LDA run on ilmenite-type zinc metasilicate, at 4.5 GPa finished: volume = 8.6 Å³/atom; vs lab value: ZnSiO3 (C2/c) at ambient pressure: volume 11.05 Å³/atom (diffraction)
PBE run on GdNaO2 (space group I4_1/amd), +1% biaxial strain in the (001) plane finished: volume = 14.6 Å³/atom; vs lab value: unstrained GdNaO2 (I41/amd): volume 14.28 Å³/atom (diffraction)
PET-OMAD-S (machine-learned potential) run on Zr2Hf5C7 (space group I4/mmm), -1% biaxial strain in the (001) plane finished: volume = 12.2 Å³/atom
PBEsol run on Sn2Co3 (space group R-3m) finished: volume = 14.7 Å³/atom
MACE-MPA-0 (machine-learned potential) run on NbVMn2O6 (space group R3) (remark: not the ground state) finished: volume = 11.8 Å³/atom
rev-vdW-DF2 run on VWSe2Te2 (space group P-6m2), spins alternating (0001) planes finished: volume = 22.5 Å³/atom
LDA run on ZrH4 (space group C2/c) finished: volume = 95.8 Å³/atom
r2SCAN run on zincblende indium phosphide, -2.25% uniaxial strain along [110] finished: volume = 25.5 Å³/atom; vs lab value: unstrained InP (F-43m): volume 25.03 Å³/atom (diffraction)
r2SCAN run on tantalum pentoxide (space group Cmmm), -0.8% uniaxial strain along [100] finished: volume = 13.8 Å³/atom; vs lab value: unstrained Ta2O5 (Pmmm): volume 12.73 Å³/atom (diffraction)
MACE-MPA-0 (machine-learned potential) run on Sn3SiO8 (space group R-3), -0.5% biaxial strain in the (0001) plane finished: volume = 10.3 Å³/atom
PBE+D3(BJ) run on SnMo3S4Se4 (space group Pmm2), -1.5% biaxial strain in the (010) plane finished: volume = 19.5 Å³/atom
PBEsol run on 4H diamond (C) (space group P63/mmc) finished: volume = 5.6 Å³/atom; vs lab value: C (Fd-3m): volume 5.67 Å³/atom (293 K, diffraction)
rigid-ion Morse (force field) run on Mg2ZnO3 (space group P-3m1), -1% uniaxial strain along [0001] finished: volume = 9.3 Å³/atom
optB88-vdW run on tetragonal bismuth oxybromide, +0.75% uniaxial strain along [100] finished: volume = 22.0 Å³/atom; vs lab value: unstrained BiOBr (P4/nmm): volume 20.64 Å³/atom (diffraction)
PBEsol run on ZrTaSi4 (space group F222) finished: volume = 15.2 Å³/atom
PBEsol+D3(BJ) run on magnesium sulfide (space group P3m1), +1% biaxial strain in the (0001) plane finished: volume = 22.7 Å³/atom; vs lab value: unstrained MgS (Fm-3m): volume 17.61 Å³/atom (diffraction)